{"formula": "Na2WOCl5", "sg": "I4mm", "xc": "v2-sregTM", "calculated E_g [eV]": 0.0}
{"formula": "SrMg2AsSb", "sg": "P3m1", "case": "fixed CaMg2AsSb cell", "xc": "PBEsol+D3", "calculated E_g [eV]": 0.8}
{"formula": "Nb3CN2", "sg": "Ima2", "xc": "BEEF-vdW", "calculated E_g [eV]": 0.0}
{"formula": "In2S2Se", "sg": "R-3m", "xc": "HSE06+D3", "calculated E_g [eV]": 1.2}
{"formula": "BaAg2SnS2Se2", "sg": "C2", "case": "under biaxial strain of -2% in the (001) plane", "xc": "DD-PBE0", "calculated E_g [eV]": 1.1}
{"formula": "InAl3Se4", "sg": "P63mc", "case": "at 3 gigapascals", "xc": "DD-r2SCANH", "calculated E_g [eV]": 1.8}
{"formula": "defect chalcopyrite zinc indium selenide", "measured": "band gap 1.82 eV (defect chalcopyrite, 298 K)", "xc": "r2SCANh", "calculated E_g [eV]": 2.0}
{"formula": "rock-salt scandium monosulphide", "sg": "Fm-3m", "measured": "band gap 0 eV (metallic, no gap)", "xc": "DFT-HSE06", "calculated E_g [eV]": 0.0}
{"formula": "SrCo2In2", "sg": "I4/mmm", "xc": "MS2", "calculated E_g [eV]": 0.0}
{"formula": "K2TlTaSe4", "sg": "I-42m", "xc": "DFT-PBEsol", "calculated E_g [eV]": 2.0}
{"formula": "HfZr4TaN6", "sg": "P3m1", "xc": "DFT-HSE06", "calculated E_g [eV]": 0.0}
{"formula": "Cd5MgSe4Te2", "sg": "P3m1", "xc": "DFT-HSE06", "calculated E_g [eV]": 1.1}
{"formula": "Tb2O2S (terbium oxysulfide)", "sg": "P-3m1", "xc": "WC", "calculated E_g [eV]": 0.0}
{"formula": "La2CuAl3", "sg": "Cm", "xc": "DFT-r2SCAN", "calculated E_g [eV]": 0.0}
{"formula": "HfNbCGa", "sg": "P63mc", "xc": "HISS", "calculated E_g [eV]": 0.0}
{"formula": "WZ indium monophosphide", "case": "+1.5% strain along the [1-100] axis, no transverse cell relaxation", "measured": "InP (P63mc): band gap 1.42 eV (nanostructure, 300 K, photoluminescence)", "xc": "DFT-HSE06", "calculated E_g [eV]": 1.3}
{"formula": "Lu2Ti2O7 (lutetium dititanate)", "sg": "C2/m", "xc": "r2SCAN+SOC", "calculated E_g [eV]": 4.0}
{"formula": "α-tungsten diphosphide", "case": "+3% biaxial strain parallel to (100), zero out-of-plane strain", "measured": "unstrained WP2 (Cmc21): band gap 0 eV (a metal, no gap)", "xc": "DFT-HSE06", "calculated E_g [eV]": 0.0}
{"formula": "Hg2Zn3S2Te3", "sg": "R3m", "case": "sheared by +1.5% between the [1-100] and [11-20] axes", "xc": "B3LYP+SOC", "calculated E_g [eV]": 0.2}
{"formula": "TaCr2", "sg": "Fd-3m", "xc": "GAM", "calculated E_g [eV]": 0.0}
{"formula": "Ti3Pd5", "sg": "P4/mmm", "case": "+1.6% biaxial strain in the (110) plane", "xc": "HSE12s", "calculated E_g [eV]": 0.0}
{"formula": "Cd2MgS3", "sg": "P63mc", "xc": "GW (G0W0@r2SCAN)", "calculated E_g [eV]": 3.0}
{"formula": "MgTiN2", "sg": "R-3m", "case": "at 1.5 gigapascals", "xc": "revTPSS", "calculated E_g [eV]": 0.3}
{"formula": "TaNi2Si2", "sg": "I4/mmm", "case": "at 10 gigapascals", "xc": "DFT-PBEsol", "calculated E_g [eV]": 0.0}
{"formula": "TiNiSi4", "sg": "R-3m", "case": "under uniaxial strain of -1.5% in the [11-20] direction", "xc": "DFT-PBEsol", "calculated E_g [eV]": 0.0}
{"formula": "CoB (cobalt monoboride)", "sg": "Cmcm", "case": "sheared by +2.25% between the [010] and [100] axes", "measured": "unstrained CoB (Pnma): band gap 0 eV (a metal, no gap)", "xc": "DFT-HSE06", "calculated E_g [eV]": 0.0}
{"formula": "Mg3ZnO4", "sg": "Imm2", "xc": "DFT-r2SCAN", "calculated E_g [eV]": 3.1}
{"formula": "PbRuTeO6", "sg": "P312", "case": "+2% biaxial strain in the (0001) plane", "xc": "DFT (LDA)", "calculated E_g [eV]": 0.0}
{"formula": "SrInS2Cl", "sg": "C2/m", "case": "fixed SrBiS2Cl cell", "xc": "DD-r2SCANH", "calculated E_g [eV]": 3.0}
{"formula": "bct elemental tin", "sg": "I4/mmm", "measured": "Sn (α (gray tin)): band gap 0.0 eV", "xc": "DFT (LDA)", "calculated E_g [eV]": 0.0}
{"formula": "BaAg2VS4", "sg": "I222", "xc": "HSE12", "remark": "doubtful", "calculated E_g [eV]": 1.1}
{"formula": "H4SnNI3", "sg": "R3", "xc": "GAM", "calculated E_g [eV]": 2.2}